At the r²SCAN level, Co1 Ru7 (No. 187) shows a rate of change of the top mode's frequency with pressure of 2.2 cm-1/GPa, a Gruneisen parameter of the highest phonon mode of 2.70, a minimum phonon Gruneisen parameter with a low-frequency cutoff of 50 cm-1 of 1.9 and a B of 311 GPa.
At the r2SCAN+rVV10 level, black elemental phosphorus (No. 64) shows a rate of change of the top mode's frequency with pressure of 3.2 cm-1/GPa, a Gruneisen parameter of the highest phonon mode of 0.16, a minimum phonon Gruneisen parameter with a low-frequency cutoff of 50 cm-1 of -1.7 and a B of 25 GPa. In experiments on it, the bulk modulus is 30.4 GPa (black, 298 K, isothermal).
According to r2SCAN+rVV10, Cd4 Se1 Te3 (No. 215) has a rate of change of the top mode's frequency with pressure of 7.6 cm-1/GPa, a Gruneisen parameter of the highest phonon mode of 2.10, a minimum phonon Gruneisen parameter with a low-frequency cutoff of 50 cm-1 of 1.1 and a B of 45 GPa.
At the r²SCAN level, La1 P1 Pd1 (No. 194) shows a rate of change of the top mode's frequency with pressure of 5.7 cm-1/GPa, a Gruneisen parameter of the highest phonon mode of 2.26, a minimum phonon Gruneisen parameter with a low-frequency cutoff of 50 cm-1 of -1.3 and a B of 107 GPa.
At the r2SCAN+U level, Cr1 O6 Sr2 V1 (No. 225) shows a rate of change of the top mode's frequency with pressure of 5.6 cm-1/GPa, a Gruneisen parameter of the highest phonon mode of 1.32, a minimum phonon Gruneisen parameter with a low-frequency cutoff of 50 cm-1 of 0.4 and a B of 185 GPa.
At the r²SCAN level, elemental tantalum (Ta) (No. 113) (remark: In frozen waves, with the same functional and other k-points, the mode nearest to the one at 4i cm⁻¹ lies at 11, so that frequency is doubtful) shows a rate of change of the top mode's frequency with pressure of 1.7 cm-1/GPa, a Gruneisen parameter of the highest phonon mode of 1.48 and a B of 204 GPa. As measured, Ta (Im-3m) has a bulk modulus of 200 GPa (300 K).
At the r2SCAN+rVV10 level, MgHgTe2 (P3m1) shows a rate of change of the top mode's frequency with pressure of 10.4 cm-1/GPa, a Gruneisen parameter of the highest phonon mode of 1.71, a minimum phonon Gruneisen parameter with a low-frequency cutoff of 50 cm-1 of 1.3 and a B of 40 GPa.
At the r2SCAN+rVV10 level, Cd2 S1 Se1 (No. 156) shows a rate of change of the top mode's frequency with pressure of 6.9 cm-1/GPa, a Gruneisen parameter of the highest phonon mode of 1.50, a minimum phonon Gruneisen parameter with a low-frequency cutoff of 50 cm-1 of 0.8 and a B of 58 GPa.
At the r²SCAN level, C15 NbCr2 (No. 227) shows a rate of change of the top mode's frequency with pressure of 3.2 cm-1/GPa, a Gruneisen parameter of the highest phonon mode of 1.88, a minimum phonon Gruneisen parameter with a low-frequency cutoff of 50 cm-1 of 0.58 and a B of 242 GPa. Experimentally, it has a bulk modulus of 229.4 GPa (experiment quoted from Chu et al. 1995).
At the r2SCAN+U level, B6 Ba2 Mn1 O12 (No. 148) shows a rate of change of the top mode's frequency with pressure of 5.1 cm-1/GPa, a Gruneisen parameter of the highest phonon mode of 0.19, a minimum phonon Gruneisen parameter with a low-frequency cutoff of 50 cm-1 of -0.18 and a B of 59 GPa.
According to r²SCAN, Ni2AuSn4 (R-3m) has a rate of change of the top mode's frequency with pressure of 4.8 cm-1/GPa, a Gruneisen parameter of the highest phonon mode of 2.40, a minimum phonon Gruneisen parameter with a low-frequency cutoff of 50 cm-1 of 1.7 and a B of 100 GPa.
According to r²SCAN, Sn3GeO8 (Immm) has a rate of change of the top mode's frequency with pressure of 6.1 cm-1/GPa, a Gruneisen parameter of the highest phonon mode of 1.58, a minimum phonon Gruneisen parameter with a low-frequency cutoff of 50 cm-1 of -5.4 and a B of 208 GPa.
At the r²SCAN level, Co1 Ge1 Ho1 (No. 62) shows a rate of change of the top mode's frequency with pressure of 4.8 cm-1/GPa, a Gruneisen parameter of the highest phonon mode of 1.87, a minimum phonon Gruneisen parameter with a low-frequency cutoff of 50 cm-1 of 0.4 and a B of 86 GPa.
At the r²SCAN level, Ba2NdAlO5 (P21) shows a rate of change of the top mode's frequency with pressure of 9.9 cm-1/GPa, a Gruneisen parameter of the highest phonon mode of 0.87, a minimum phonon Gruneisen parameter with a low-frequency cutoff of 50 cm-1 of -1.15 and a B of 66 GPa.
According to r²SCAN, indium metaphosphate (InP3O9) (No. 9) has a rate of change of the top mode's frequency with pressure of 2.9 cm-1/GPa, a Gruneisen parameter of the highest phonon mode of 0.10, a minimum phonon Gruneisen parameter with a low-frequency cutoff of 50 cm-1 of -0.7 and a B of 47 GPa.
According to r²SCAN, Ti2ZnC MAX phase has a rate of change of the top mode's frequency with pressure of 3.8 cm-1/GPa, a Gruneisen parameter of the highest phonon mode of 0.79, a minimum phonon Gruneisen parameter with a low-frequency cutoff of 50 cm-1 of 0.79 and a B of 131 GPa.
According to r²SCAN, B1 Hf3 N2 (No. 71) has a rate of change of the top mode's frequency with pressure of 2.8 cm-1/GPa, a Gruneisen parameter of the highest phonon mode of 0.98, a minimum phonon Gruneisen parameter with a low-frequency cutoff of 50 cm-1 of 0.98 and a B of 240 GPa.
At the r2SCAN+U level, MgV2O5 (Cmcm) shows a rate of change of the top mode's frequency with pressure of 3.8 cm-1/GPa, a Gruneisen parameter of the highest phonon mode of 0.41, a minimum phonon Gruneisen parameter with a low-frequency cutoff of 50 cm-1 of -2.4 and a B of 108 GPa.
At the r²SCAN level, Er1 K3 O8 V2 (No. 164) shows a rate of change of the top mode's frequency with pressure of 5.5 cm-1/GPa, a Gruneisen parameter of the highest phonon mode of 0.29, a minimum phonon Gruneisen parameter with a low-frequency cutoff of 50 cm-1 of -0.7 and a B of 50 GPa.
At the r²SCAN level, orthorhombic dimanganese boride (remark: In frozen waves, with the same functional and other k-points, the mode nearest to the one at 73 cm⁻¹ lies at 84, so that frequency is doubtful) shows a rate of change of the top mode's frequency with pressure of 4.0 cm-1/GPa, a Gruneisen parameter of the highest phonon mode of 1.38, a minimum phonon Gruneisen parameter with a low-frequency cutoff of 50 cm-1 of 0.68 and a B of 222 GPa.
According to r²SCAN, Ca2 Mo1 O5 (No. 5) has a rate of change of the top mode's frequency with pressure of 0.8 cm-1/GPa, a Gruneisen parameter of the highest phonon mode of 0.08, a minimum phonon Gruneisen parameter with a low-frequency cutoff of 50 cm-1 of -0.3 and a B of 78 GPa.
According to r²SCAN, La4 O12 Ti3 (No. 148) has a rate of change of the top mode's frequency with pressure of 5.7 cm-1/GPa, a Gruneisen parameter of the highest phonon mode of 1.23, a minimum phonon Gruneisen parameter with a low-frequency cutoff of 50 cm-1 of 0.05 and a B of 163 GPa.
According to r2SCAN+rVV10, Ga2CrS4 (P-1) has a rate of change of the top mode's frequency with pressure of 3.1 cm-1/GPa, a Gruneisen parameter of the highest phonon mode of 0.28, a minimum phonon Gruneisen parameter with a low-frequency cutoff of 50 cm-1 of -0.2 and a B of 38 GPa.
According to r²SCAN, Ca1 O8 P2 Si1 (No. 12) has a rate of change of the top mode's frequency with pressure of 3.8 cm-1/GPa, a Gruneisen parameter of the highest phonon mode of 0.27, a minimum phonon Gruneisen parameter with a low-frequency cutoff of 50 cm-1 of 0.13 and a B of 88 GPa.